DFT results

formula  space group  system  theory  result  experiment
KNaCdO2  C2/m  -  HSE  E_f -1.13 eV atom⁻¹  -
LuBrI2  P2_1/m  -  rVV10  E_f -1.77 eV atom⁻¹  -
AgInSn  P2/m  -  PET-MAD-S 1.6 (machine-learned potential)  E_f 0.04 eV atom⁻¹  -
LiNbO3-type ZnGeO3  R3c  -1% axial strain in the [11-20] direction  LDA  average volume per atom 9.2 Å³/atom  -
MgAu2GeO4  I-4  -  GGA-PBEsol  density of states N(E) averaged over approximately E_F ± 0.2 eV 0.391 states/eV per atom  -
T′-La2PdO4  I4/mmm  -  PET-OMat-S (machine-learned potential)  average volume per atom 15.1 Å³/atom  volume 14.82 Å³/atom (diffraction)
InGa2P3  P3m1  +1.6% biaxial (0001) strain at constant perpendicular cell length  SG4  energy relative to the unstrained structure 5.977 meV per atom; average in-plane stress (tensile positive) 2.796 GPa  -
TiSiC2  R3m  3 GPa  r2SCANh  calculated band gap E_g 2.11 eV  -